Simulation summary

| crystal | space group | case | functional | remark | result | measured |
|---|---|---|---|---|---|---|
| CuO2SSi | #26 | external pressure of 4 GPa | vdW-DF-C09 | - | N(E) within ~0.2 eV of EF 0.429 states/eV per atom | - |
| antiperovskite tetracobalt nitride | - | biaxial ε∥ = -1.5%, (111) plane | TASK | - | N(E) within ~0.2 eV of EF 0.897 states/eV per atom; spin polarization near the Fermi level -87.36 %; maximum spin magnetic moment on a single atom 2.063 Bohr magnetons | Co4N (Pm-3m): ordered moment 1.43 μB (film, for Co, 300 K, XMCD) |
| CsI2 | C2/m | +2% biaxial strain in the (100) plane, other dimensions held | r2SCAN | - | strain energy 2.350 meV atom⁻¹; average in-plane stress (tensile positive) 0.313 GPa | - |
| Ca2PtSe | R-3m | - | HSE06 | - | theoretical band-gap energy 1.39 eV | - |
| Mg2ZnAs2 | P3m1 | - | PBEsol | - | V/N 19.8 A^3/atom | - |
| ZrTiVN3 | Imm2 | - | MACE-MPA-0 (machine-learned potential) | without LO-TO splitting | highest optical phonon frequency at Γ 530 cm-1 | - |
| AgLa2 | #139 | - | r2SCAN+D4 | - | mean Fermi velocity ⟨vF⟩ 2.886 10⁵ m/s | - |
| Al4As2PSb | #82 | same cell size and shape as Ga4As2PSb | PET-OMAD-S+D3(BJ) (machine-learned potential) | without LO-TO splitting | highest optical phonon frequency at Γ 415 cm-1 | - |
| Cs2AuF | R-3m | - | SCAN | - | formation enthalpy -1.59 eV atom⁻¹ | - |
| GeO5Sr3 | #215 | external pressure of 15 GPa | PBEsol | without LO-TO splitting | highest optical phonon frequency at Γ 820 cm-1 | - |
| CuScTe2 | #160 | - | MACE-MPA-0 (machine-learned potential) | without LO-TO splitting | highest optical phonon frequency at Γ 216 cm-1 | - |
| Si3Sn | #160 | same cell size and shape as GeSi3 | r2SCAN | - | lowest zone-center optical phonon frequency (negative if imaginary) 36.02 cm-1 | - |
| CuCN | R3m | on the lattice of AgCN | HSE06+D3 | - | theoretical band-gap energy 4.51 eV | - |
| Lu2Tl2SSe3 | P3m1 | - | LDA | - | theoretical smallest valence-to-conduction band gap at the same k-point 1.947 eV | - |
| BeCd4S4Se | #160 | - | r2SCAN0+SOC | - | theoretical band-gap energy 2.71 eV | - |
| CuNbZn2 | #123 | - | HISS | - | theoretical band-gap energy 0.00 eV | - |